Calculated properties

When the zirconium nickel phosphide Zr₄NiP (P4/mcc, #124) is calculated with r2SCAN meta-GGA, the shear modulus is 52 GPa and the Young's modulus is 137 GPa. We ran r2SCAN+DMFT at 600 K with a fixed double counting, paramagnetic, with an assumed rate for phonons on Mn₃Ni intermetallic (P6₃/mmc, #194) and found that its Seebeck coefficient at 600 K by DMFT is -2.2 μV/K. We ran r2SCAN meta-GGA on Sc3TiPd4 (P4/mmm) and found that its largest atomic moment is 0.55 μB, its magnetisation is 0.00 T, its size of the spin polarisation at Fermi level is 0.00 % and its lead of parallel spins over the best other order is -7 meV per magnetic atom. When the (113) facet of calcium titanium oxide CaTi₂O₅ (Cmcm, #63) is calculated with r2SCAN meta-GGA, the surface energy is 1.00 J/m². We ran Boltzmann equation in the hybrid HSE06 on the copper niobium oxide Cu₃Nb₂O₈ (P1̄, #2) and found that its share of the lattice thermal conductivity that is tunnelling between modes at 300 K by the Boltzmann equation in HSE06 is 7.23 % and its mean width of the phonons, as a share of their frequency, in HSE06 at 300 K is 2.4 %. When CrTaO4 (I41md) is calculated with r2SCAN meta-GGA, the volume is 10.9 Å³ per atom. When ZnGa₂GeN₄ (I4̄2m, #121) is calculated with r2SCAN+rVV10, the shear modulus is 107 GPa and the Young's modulus is 273 GPa. We ran DD-RSH-CAM with spin-orbit coupling on Ga₂GeSe (I4̄2d, #122) and found that its computed band gap is 1.22 eV. We ran r2SCAN meta-GGA on the vanadium tungsten silicide V₃W₃Si₂ (R32, #155) and found that its volume is 13.7 Å³ per atom. When the lithium magnesium chromium selenide LiMgCr₄Se₈ (F4̄3m, #216) is calculated with r2SCAN meta-GGA, the largest atomic moment is 2.91 μB, the magnetisation is 0.43 T, the size of the spin polarisation at Fermi level is 91 % and the lead of parallel spins over the best other order is 28 meV per magnetic atom. We ran HSE06 hybrid DFT on CaAg2SiSe4 (I222) and found that its computed band gap is 0.80 eV. We ran r2SCAN meta-GGA on the silver zirconium fluoride AgZrF₆ (P1̄, #2) and found that its energy of formation is -2.96 eV per atom. When the indium sulfide InS (P6₃/mmc, #194) is calculated with optB86b-vdW, the density is 4.58 g/cm³ and the energy above competing phases is 19 meV/atom. In the lab, InS (Pnnm) shows a density of 5.18 g/cm³. When CuPt-ordered GaAlAs₂ (R3m, #160) is calculated with AMSET without the carriers' screening of phonons (r2SCAN's bands fitted to HSE06's, with spin-orbit coupling), the share of polar phonons in the pure crystal's scattering of holes at 600 K is 89 %, the ratio of the best axis's peak power factor with holes at 600 K by AMSET to the worst axis's at that doping is 1.1, the peak power factor with holes at 600 K by AMSET along the best axis is 31.5 μW/(cm K²), the conductivity with 10¹⁹ holes per cm³ at 600 K by AMSET is 94 S/cm and the mobility with 10¹⁹ holes per cm³ at 600 K by AMSET is 59 cm²/(V s). When Heusler Ru₂MnGa (Fm3̄m, #225) is calculated with r2SCAN meta-GGA, the shear modulus is 132 GPa and the Young's modulus is 332 GPa. When Ca2V3O8 (C2/m) is calculated with r2SCAN+U, the free path beyond which half of the heat is carried at 300 K by the Boltzmann equation in r2SCAN+U is 31.5 nm and the share of the heat-carrying phonons' scattering that is by four-phonon collisions at 300 K by the Boltzmann equation in r2SCAN+U is 5.0 %. We ran r2SCAN+U on Magnéli phase V₅O₉ and found that its volume is 10.1 Å³ per atom. In experiments on it, the volume is 9.99 Å³/atom (diffraction). We ran r2SCAN+rVV10 on Sn2Te3 (C2/m) and found that its computed band gap is 0.63 eV. We ran HSE06, on the structure from r2SCAN on the gadolinium yttrium oxide Gd₅Y₃O₁₂ (C2, #5) and found that its electronic permittivity is 3.67. When SrCo₂Ga₃ intermetallic (P6/mmm, #191) is calculated with r2SCAN meta-GGA, the density is 6.77 g/cm³, the energy above competing phases is 170 meV/atom, the cohesive energy is 3.49 eV/atom and the states at Fermi level is 0.92 per eV per atom. We ran r2SCAN meta-GGA on the strontium zirconium titanium oxide Sr₄Zr₃TiO₁₂ (P4/mmm, #123) and found that its volume is 13.7 Å³ per atom. When Cu₆ZnAl₃ intermetallic (P3m1, #156) is calculated with r2SCAN meta-GGA, the net moment is 0.00 μB per atom. When the strontium zirconium nitride SrZrN₂ (P4/nmm, #129) is calculated with DD-r2SCANH with spin-orbit coupling, the computed band gap is 2.68 eV. When the (110) facet of BaSiP₂ (I4̄2d, #122) is calculated with r2SCAN meta-GGA, the ionization potential is 4.17 eV. We ran r2SCAN meta-GGA on Ag₃PS₄ (Pmn2₁, #31) and found that its largest longitudinal piezoelectric stress coefficient is 0.76 C/m² and its largest transverse coefficient e31,f of a clamped film is 1.11 C/m². We ran r2SCAN meta-GGA on the (201) facet of GaOF (P4₁2₁2, #92) and found that its surface energy is 0.96 J/m². When Cu2ZnSiSe3S (Cm) is calculated with derived from AMSET without the carriers' screening of phonons (r2SCAN's bands fitted to HSE06's, with spin-orbit coupling), and from the phonons' Boltzmann equation (r2SCAN), the peak figure of merit with electrons at 900 K for the lattice scaled from 300 K is 0.353. We ran r2SCAN meta-GGA on BaZn₂Si₂O₇ (Cmcm, #63) and found that its lattice thermal conductivity along a at 300 K by the Boltzmann equation in r2SCAN is 3.39 W/(m K), its lattice thermal conductivity along b at 300 K by the Boltzmann equation in r2SCAN is 1.98 W/(m K), its lattice thermal conductivity along c at 300 K by the Boltzmann equation in r2SCAN is 2.91 W/(m K), its free path beyond which half of the heat is carried at 300 K by the Boltzmann equation in r2SCAN is 26.3 nm, its mean lattice thermal conductivity with one isotope of each element at 300 K by the Boltzmann equation in r2SCAN is 2.78 W/(m K) and its share of the heat-carrying phonons' scattering that is by four-phonon collisions at 300 K by the Boltzmann equation in r2SCAN is 11.1 %. We ran r2SCAN+rVV10 on antiperovskite Ce₃InC and found that its bulk modulus is 62 GPa. When the (0001) facet of cadmium hafnium oxide CdHfO₃ (R3̄, #148) is calculated with r2SCAN meta-GGA, the surface energy is 0.75 J/m². We ran MPB, on r2SCAN with the gap of HSE06 on the lanthanum bismuth oxide La₃BiO₆ (R3̄, #148) and found that its least pitch of two waveguides at 532 nm is 824 nm. When Li₂TeO₄ (P4₁22, #91) is calculated with r2SCANh, the computed band gap is 4.32 eV.